Formula, Space group, System, Functional, Remark, Result, expt.
Cl2 H2 O5, P1, -, r2SCAN meta-GGA, -, computed least direct gap 4.09 eV, -
Sr2Cu2CoO2S2, I4/mmm, -, r2SCAN meta-GGA, -, computed least direct gap 1.33 eV, -
C2H4OBr2, P-1, no spin, r2SCAN+D4, -, computed least direct gap 2.20 eV, -
F9 Mn2 Rb3, C2, -, r2SCAN+U+rVV10, -, computed least direct gap 1.37 eV, -
Na1 P1 S3, P2_1, -, HSE06 hybrid DFT, -, computed least direct gap 4.12 eV; density 2.02 g/cm³, -
Al2 B2 O11 P2, Imm2, -, r2SCAN meta-GGA, -, computed least direct gap 6.44 eV, -
Ca1 Cu1 S3 Y1, Cmcm, -, HSE06 hybrid DFT, -, computed least direct gap 2.49 eV; density 3.85 g/cm³; energy above competing phases -2 meV/atom, -
Br2 Cs1 Cu1, Cmcm, -, HSE06 hybrid DFT, -, computed least direct gap 3.55 eV, -
Li7SbS2, P3m1, -, HSE06 hybrid DFT, -, computed least direct gap 1.46 eV, -
Ag1 Al1 Te4 Zn2, I-42m, -, HSEsol, -, computed least direct gap 2.02 eV; density 5.58 g/cm³; energy above competing phases 4 meV/atom, -
Ac2 Co1 O6 V1, C2/m, -, r2SCAN meta-GGA, -, computed least direct gap 0.67 eV, -
Ba2 Cl1 P1, R-3m, -, HSE06 hybrid DFT, -, computed least direct gap 1.83 eV, -
4H-cadmium iodide, -, -, HSEsol, -, computed least direct gap 3.36 eV; density 5.58 g/cm³, "smallest direct gap 3.8 eV (at an unstated temperature, by optical reflectivity, on a single crystal), density 5.67 g/cm³"
MgH2P2O5, Fdd2, -, DFT (PBE), -, computed least direct gap 6.08 eV, -
SrDyV2O6, P-1, -, r2SCAN+U, 4f levels left out, computed least direct gap 0.80 eV, -
O3 Ru1 Y1, Pnma, -, r2SCAN meta-GGA, -, computed least direct gap 0.35 eV, band gap 0.07 eV (temperature dependence of resistivity)